{"compound": "ReCoSi2", "space_group": "P21", "method": "GGA-PBEsol", "computed bandgap [eV]": 0.00}
{"compound": "Pb2ZrRuO6", "space_group": "P4/mmm, no. 123", "method": "GGA-PBEsol", "net spin moment [Bohr magnetons per atom]": 0.18}
{"compound": "ordered CsBa1.5Sr1.5", "space_group": "R3m, no. 160", "system": "+1% uniaxial strain along [0001]", "method": "PET-OMat-S (machine-learned potential)", "strain energy [meV per atom]": 0.347, "uniaxial stress (+ tensile, − compressive) [GPa]": 0.164}
{"compound": "PdAu3", "space_group": "C2/m, no. 12", "system": "+1.6% biaxial strain in the (100) plane", "method": "EAM (force field)", "cell volume per atom [Å3/atom]": 16.6}
{"compound": "LaBiFe2O6", "space_group": "R32, no. 155", "system": "at 7.5 GPa", "method": "GGA-PBE", "net spin moment [Bohr magnetons per atom]": 0.54}
{"compound": "kagome iron germanide", "method": "optB88-vdW", "net spin moment [Bohr magnetons per atom]": 0.67, "experimental value": "FeGe (cubic B20, P213): saturation moment per atom 0.5 μB"}
{"compound": "CdMnAsCl", "space_group": "P-6m2, no. 187", "method": "PBE+D3(BJ)", "computed bandgap [eV]": 0.00}
{"compound": "MnP-type nickel monosilicide", "space_group": "Pnma, no. 62", "system": "at 3 GPa", "method": "SevenNet-l3i5 (machine-learned potential)", "cell volume per atom [Å3/atom]": 12.0, "experimental value": "NiSi (Pnma) at ambient pressure: volume 12.10 Å³/atom (diffraction)"}
{"compound": "IrCu6Al", "space_group": "R-3m, no. 166", "system": "-3% biaxial strain in the (0001) plane", "method": "r²SCAN", "cell length a [Å]": 3.969, "c-axis lattice parameter [Å]": 20.74, "density ρ [g cm⁻³]": 10.57, "mean nearest-neighbour distance [Å]": 2.432, "shortest Ir–neighbor distance in the first coordination shell [Å]": 2.487, "maximum first-shell bond length around iridium [Å]": 2.857}
{"compound": "nickel monoboride (NiB)", "space_group": "P6_3/mmc, no. 194", "system": "on the lattice of RhB", "method": "WC", "computed bandgap [eV]": 0.00, "experimental value": "unstrained NiB (Cmcm): band gap 0 eV (metallic, no gap)"}
{"compound": "cadmium aluminate (CdAl2O4)", "space_group": "I-4, no. 82", "system": "at 4 GPa", "method": "r²SCAN", "CBM effective mass [m₀]": 0.38}
{"compound": "GeSc2Se2Te2", "space_group": "Imm2", "system": "-1% biaxial strain in the (001) plane", "method": "PET-MAD-S 1.6+D3(BJ) (machine-learned potential)", "cell volume per atom [Å3/atom]": 25.8}
{"compound": "Sc2InN3", "space_group": "Immm, no. 71", "system": "+1.2% biaxial strain in the (001) plane", "method": "HSE", "computed bandgap [eV]": 2.30}
{"compound": "ordered Ga0.5Al0.5Sb", "space_group": "R3m, no. 160", "system": "+1.12% shear strain between [1-100] and [11-20]", "method": "GGA-PBEsol", "remark": "without LO-TO splitting", "highest phonon wavenumber at q = 0 (without LO–TO splitting) [cm^-1]": 316}
{"compound": "Ta3NiSi4", "space_group": "Pm", "system": "-3% biaxial strain in the (001) plane", "method": "GGA-PBEsol", "cell length a [Å]": 4.748, "cell parameter along the b axis [Å]": 3.631, "c-axis lattice parameter [Å]": 6.764, "density ρ [g cm⁻³]": 10.35, "mean nearest-neighbour distance [Å]": 2.362, "shortest Ni–neighbor distance in the first coordination shell [Å]": 2.172}
{"compound": "PbSnO2", "system": "ultrathin sheet, +1% uniaxial strain in its plane, at right angles to a shortest lattice vector", "method": "optB88-vdW", "remark": "doubtful: the result may have an error that comes from the set-up or the analysis", "conduction band minimum below the vacuum level [eV]": 2.55}
{"compound": "In2Al4As4BiP", "space_group": "P3m1, no. 156", "system": "at 4.5 GPa", "method": "GGA-PBEsol", "density of electronic states g(E) within roughly 0.4 eV on either side of the Fermi level [states/eV per atom]": 0.148}
{"compound": "Ta3SbO10", "space_group": "P4mm, no. 99", "method": "HSE06@PBE", "computed bandgap [eV]": 3.25}
{"compound": "MnFeNi2P2", "space_group": "Pmn21", "system": "+2% uniaxial strain along [100]", "method": "DFT-LDA", "net spin moment [Bohr magnetons per atom]": 0.55}
{"compound": "ordered Hf0.5Zr0.5N", "space_group": "P4/mmm, no. 123", "system": "+2% biaxial strain in the (001) plane", "method": "MS2", "density of electronic states g(E) within roughly 0.2 eV on either side of the Fermi level [states/eV per atom]": 0.308, "Fermi-surface average of v_F [10⁵ m/s]": 10.29, "strain energy [meV per atom]": 17.97, "average in-plane normal stress (+ tensile, − compressive) [GPa]": 12.07}
{"compound": "SnSi11", "space_group": "R3, no. 146", "system": "on the lattice of GeSi11", "method": "PET-OMat-S (machine-learned potential)", "bulk modulus B [GPa]": 94}
{"compound": "CdPbSSe", "space_group": "R3m, no. 160", "system": "-0.8% biaxial strain in the (0001) plane", "method": "GGA-PBE", "computed bandgap [eV]": 0.67}
{"compound": "CsCl-type nickel monoaluminide", "method": "r²SCAN+rVV10", "cell volume per atom [Å3/atom]": 11.6, "experimental value": "volume 11.96 Å³/atom (diffraction)"}
{"compound": "beta-bismuth monoiodide", "system": "+1.2% biaxial strain in the (100) plane", "method": "r²SCAN+D3(BJ)", "maximum first-shell bond length around bismuth [Å]": 3.129, "perpendicular strain ε_⊥ along the (100) normal [%]": -1.032}
{"compound": "Re2Al", "space_group": "I4/mmm, no. 139", "method": "GGA-PBEsol", "density of electronic states g(E) within roughly 0.2 eV on either side of the Fermi level [states/eV per atom]": 0.448, "Fermi-surface average of v_F [10⁵ m/s]": 4.881}
{"compound": "K3TaO8", "space_group": "I-42m, no. 121", "method": "r²SCAN", "cell volume per atom [Å3/atom]": 15.0}
{"compound": "HfNb7C2N6", "space_group": "Pmm2", "method": "PW91", "computed bandgap [eV]": 0.00}
{"compound": "ordered Sn0.5Ge0.5Se", "space_group": "P4/mmm, no. 123", "method": "GGA-PBEsol", "remark": "doubtful", "elastic modulus C44 [GPa]": 21.13, "Poisson's ratio (Voigt–Reuss–Hill average)": 0.246, "polycrystalline longitudinal sound velocity [km s⁻¹]": 4.283, "speed of sound (shear waves, polycrystal) [km s⁻¹]": 2.485, "Debye characteristic temperature from elastic data [K]": 284.9}
{"compound": "ordered Sn0.5Ge0.5C", "space_group": "Cm, no. 8", "system": "+0.5% biaxial strain in the (001) plane", "method": "r²SCAN", "hole eff. mass (directional harmonic avg.) [m₀]": 0.366, "strain energy [meV per atom]": 0.818, "average in-plane normal stress (+ tensile, − compressive) [GPa]": 2.033}
{"compound": "Cs2FBr", "space_group": "Fm-3m, no. 225", "method": "GGA-PBEsol", "computed minimum direct band gap [eV]": 4.764}
{"compound": "VZn3", "space_group": "Pm-3m", "system": "-1.5% biaxial strain in the (001) plane", "method": "GGA-PBEsol", "density of electronic states g(E) within roughly 0.2 eV on either side of the Fermi level [states/eV per atom]": 0.491, "Fermi-surface average of v_F [10⁵ m/s]": 3.594}
{"compound": "ordered Sn0.25Si0.75O2", "space_group": "C2/m, no. 12", "system": "+2% uniaxial strain along [010]", "method": "DFT-LDA", "computed bandgap [eV]": 2.83}